{"formula": "B1 O4 Re1", "sg": "I4_1/amd", "xc": "r2SCAN meta-GGA", "volume per atom [Å³ per atom]": 8.8}
{"formula": "Cs2NaCoF6 (cesium sodium cobalt fluoride)", "sg": "Fm-3m", "case": "NSP calculation", "xc": "r2SCAN+rVV10", "volume per atom [Å³ per atom]": 15.5}
{"formula": "ReAlSi (rhenium aluminum silicide)", "sg": "Cmcm", "xc": "r2SCAN meta-GGA", "volume per atom [Å³ per atom]": 13.4}
{"formula": "Ge1 Mg1 Te3 Zn1", "sg": "R3m", "xc": "r2SCAN+rVV10", "volume per atom [Å³ per atom]": 29.8}
{"formula": "Ni6HgIn5 intermetallic", "sg": "Pmm2", "xc": "r2SCAN+rVV10", "volume per atom [Å³ per atom]": 16.8}
{"formula": "Al3 B4 N1", "sg": "P3m1", "xc": "r2SCAN meta-GGA", "volume per atom [Å³ per atom]": 9.7}
{"formula": "Mg2CdAsN", "sg": "P4/mmm", "xc": "r2SCAN meta-GGA", "volume per atom [Å³ per atom]": 16.2}
{"formula": "Cs1 Se3 Te1", "sg": "P2_1/c", "xc": "r2SCAN+rVV10", "volume per atom [Å³ per atom]": 33.5}
{"formula": "Ba2PaSbO6", "sg": "R3", "xc": "r2SCAN meta-GGA", "volume per atom [Å³ per atom]": 17.1}
{"formula": "Li6Cd5 intermetallic", "sg": "Ibam", "xc": "GGA-PBEsol", "volume per atom [Å³ per atom]": 18.2}
{"formula": "Rb2ThF6 (rubidium thorium fluoride)", "sg": "P-62m", "xc": "r2SCAN+rVV10", "volume per atom [Å³ per atom]": 16.9, "measured": "volume = 17.29 Å³/atom (diffraction)"}
{"formula": "TbAgTe2 (terbium silver telluride)", "sg": "P2_12_12_1", "xc": "r2SCAN meta-GGA", "volume per atom [Å³ per atom]": 30.1}
{"formula": "Cs2HgI4 (cesium mercury iodide)", "sg": "I4/mmm", "xc": "r2SCAN meta-GGA", "volume per atom [Å³ per atom]": 49.6, "measured": "Cs2HgI4 (P21): volume = 50.80 Å³/atom (diffraction)"}
{"formula": "MgIn2Se4 (magnesium indium selenide)", "sg": "P2_1/m", "xc": "r2SCAN meta-GGA", "volume per atom [Å³ per atom]": 28.2}
{"formula": "KTlC4 (potassium thallium carbide)", "sg": "P-3m1", "xc": "r2SCAN+rVV10", "volume per atom [Å³ per atom]": 18.5}
{"formula": "Pt4Se2SCl2", "sg": "I-4m2", "xc": "r2SCAN meta-GGA", "volume per atom [Å³ per atom]": 21.8}